Simulation summary

NaKTe (F$\bar{4}$3m, #216) was studied in HSE12s, where its calculated bandgap equals 2.8 eV.
Zr$_{4}$C$_{3}$N (Cmmm, #65) was studied in HSE03+SOC, where its calculated bandgap equals 0.0 eV.
Within HSE06 hybrid DFT, Mo$_{6}$GaSi (Pm$\bar{3}$, #200) is found to have a calculated bandgap of 0.0 eV.
ilmenite-type ZnGeO$_{3}$ (R$\bar{3}$, #148) (-1.5% biaxial strain in the (11-20) plane) was studied in DFT (PBEsol), where its calculated bandgap equals 2.5 eV.
SrCdCu$_{4}$O$_{6}$ (Pmm2, #25) was studied in HSE06 hybrid DFT, where its calculated bandgap equals 0.0 eV.
Within HSE06 hybrid DFT, Sr$_{2}$SH$_{2}$ (I4/mmm, #139) is found to have a calculated bandgap of 3.6 eV.
Fe$_{2}$Al (I4/mcm, #140) was studied in r2SCAN+rVV10, where its calculated bandgap equals 0.0 eV.
Ge$_{3}$Se$_{4}$O$_{2}$ (P1, #1) (+1.2% biaxial strain in the (010) plane) was studied in DD-r2SCANH, where its calculated bandgap equals 2.5 eV.
Within HISS, ordered BeTe$_{0.75}$Se$_{0.25}$ (Amm2, #38) (+3% biaxial strain in the (010) plane, other dimensions held) is found to have a calculated bandgap of 2.8 eV.
AuSn$_{2}$ (Fm$\bar{3}$m, #225) was studied in rSCAN, where its calculated bandgap equals 0.0 eV. When AuSn2 (Pbca) is measured, the band gap is 0 eV (a metal, no gap).
Within HSE06 hybrid DFT, Cd$_{6}$Se$_{3}$TeS$_{2}$ (P31m, #157) is found to have a calculated bandgap of 1.7 eV.
Within HSE06 hybrid DFT, Sc$_{4}$Au$_{3}$In (R$\bar{3}$m, #166) (+1% biaxial strain in the (10-10) plane) is found to have a calculated bandgap of 0.0 eV.
PtAl4Sn (P4/mmm) (on the lattice of PtAl4Ge) was studied in HSE12s, where its calculated bandgap equals 0.0 eV.
Within HSE06 hybrid DFT, ZnCdP4 (Pc) is found to have a calculated bandgap of 2.1 eV.
ordered InAs$_{0.75}$Sb$_{0.25}$ (R3m, #160) (-1% biaxial strain in the (0001) plane) was studied in HSE06 hybrid DFT, where its calculated bandgap equals 0.0 eV.
GdCu4In (F-43m) was studied in PBEsol+SOC, where its calculated bandgap equals 0.0 eV.
Within SCAN, YTiAg$_{4}$ (Cmmm, #65) is found to have a calculated bandgap of 0.0 eV.
In4AlP4As (I-4m2) was studied in HSE06 hybrid DFT, where its calculated bandgap equals 1.5 eV.
ZrIr$_{2}$Pd (P4/mmm, #123) was studied in HSE06 hybrid DFT, where its calculated bandgap equals 0.0 eV.
Within HSE06 hybrid DFT, PbZnTe2 (P-4m2) (on the lattice of HgZnTe2) is found to have a calculated bandgap of 0.5 eV.
NaNO$_{2}$ (Imm2, #44) was studied in rVV10, where its calculated bandgap equals 2.3 eV. Experimentally, NaNO2 (Imm2) has an optical gap of 3.14 eV (293 K).
Within GW (G₀W₀@PBEsol), sinoite (Si$_{2}$N$_{2}$O) (+1.6% biaxial strain in the (100) plane) is found to have a calculated bandgap of 6.9 eV.
Within DD-PBE0, LiCuHfBr$_{6}$ (R3, #146) is found to have a calculated bandgap of 4.0 eV.
half-Heusler TaFeSb was studied in HSE06 hybrid DFT, where its calculated bandgap equals 1.6 eV. As measured, TaFeSb (F-43m) has a band gap of 0.53 eV (room-temperature FTIR reflectance).